First-principles data

Within DFT-r2SCAN, monoclinic RbCdClBr2 (P21/m, no. 11) (+1.5% (001) biaxial strain) (remark: without LO-TO splitting) is found to have a top zone-centre optical mode of 258 1/cm.
Within vdW-DF-cx, TiV2C2 (C2/m) is found to have a V/N of 10.9 A^3/atom.
Within DFT-HSE06, monoclinic TiW3 (C2/m, no. 12) is found to have a theoretical energy gap of 0.00 eV.
In the lab, SrTa2O6 (Pnma) shows a band gap of 4.4 eV (powder, diffuse-reflection absorption spectroscopy). monoclinic SrTa2O6 (C2/m, no. 12) was studied in MS-B86bl, where its theoretical energy gap equals 4.40 eV.
Within Stillinger-Weber (force field), trigonal Cd6Hg2Se5Te3 (P3m1, no. 156) is found to have a V/N of 30.0 A^3/atom.
tetragonal LaTi2GaC (P4/mmm, no. 123) was studied in DFT-r2SCAN, where its net spin moment equals 0.29 μB per atom.
tetragonal Ta2CuAs4 (P-4m2, no. 115) was studied in DFT-PBEsol, where its softest optical mode frequency at q = 0 (negative if unstable) equals 58.56 1/cm.
Within CAM-B3LYP, monoclinic K3Lu3Se2S4 (C2/m, no. 12) is found to have a B0 of 44 GPa.
Within SevenNet-0 (machine-learned potential), Li2TiF6 (P-31m) is found to have a heat of formation of -3.21 eV per atom.
Within PET-MAD-S 1.6 (machine-learned potential), orthorhombic ordered YTe0.75Se1.25 (Fmm2, no. 42) is found to have a V/N of 25.2 A^3/atom.
Within DFT-PBEsol, tetragonal Hf3Si2 (P4/mbm, no. 127) (-0.5% (001) biaxial strain) is found to have a softest optical mode frequency at q = 0 (negative if unstable) of 97.43 1/cm.
trigonal Cs3H2F (P-3m1, no. 164) was studied in vdW-DF-cx, where its softest optical mode frequency at q = 0 (negative if unstable) equals 36.41 1/cm.
Within DFT-PBEsol, cubic Sr2HgGe (Fm-3m, no. 225) is found to have a longitudinal wave speed cL in a polycrystal of 3.322 km/s, a polycrystalline shear wave velocity of 1.977 km/s and a Debye characteristic temperature from elastic data of 213.2 K.
tetragonal Mg2GeSiAs4 (I-42m, no. 121) was studied in DFT-PBEsol, where its V/N equals 23.9 A^3/atom.
GaIn4N5 (I-4m2) was studied in PET-MAD-S 1.6 (machine-learned potential) (remark: without LO-TO splitting), where its top zone-centre optical mode equals 622 1/cm.
tetragonal K2TeBr4 (I4/mmm, no. 139) was studied in DFT-HSE06 (remark: doubtful: it includes the strain energy of another functional's geometry), where its heat of formation equals -1.26 eV per atom.
Li2CaCd2Te4 (C2/m) was studied in DFT-PBEsol (remark: without LO-TO splitting), where its top zone-centre optical mode equals 255 1/cm.
tetragonal NbRh3Ge2 (P4/mmm, no. 123) was studied in SevenNet-0 (machine-learned potential), where its elastic stiffness constant C11 equals 195.6 GPa, its elastic stiffness constant C12 equals 167.8 GPa, its elastic stiffness constant C13 equals 179.2 GPa, its elastic stiffness constant C33 equals 218.8 GPa and its elastic stiffness constant C44 equals -17.18 GPa.
La3CSn (Pm-3m) was studied in DFT (LDA), where its D(E) averaged from about 0.2 eV below to about 0.2 eV above EF equals 0.527 states/eV per atom.
GaBAsSb (Pmm2) was studied in DFT-r2SCAN, where its V/N equals 20.6 A^3/atom.
Within DFT-HSE06, tetragonal Rb2AsBr5 (I4mm, no. 107) is found to have a theoretical Eg (direct) of 3.635 eV.
Within DFT-PBEsol, rhombohedral WGa2 (R-3m, no. 166) is found to have a theoretical energy gap of 0.00 eV.
Measurements on unstrained CdGeP2 (I-42d) find a band gap of 1.8 eV. Within DFT-HSE06, CdGeP2 chalcopyrite ([001] axis strained uniaxially by -0.5%) is found to have a theoretical Eg (direct) of 1.670 eV, a total energy per atom referenced to zero strain of 0.109 meV per atom and a longitudinal stress in uniaxial tension (+) or compression (−) of -0.308 GPa.
Within DFT-r2SCAN, AgAlSiTe4 (I-4) is found to have a V/N of 31.1 A^3/atom.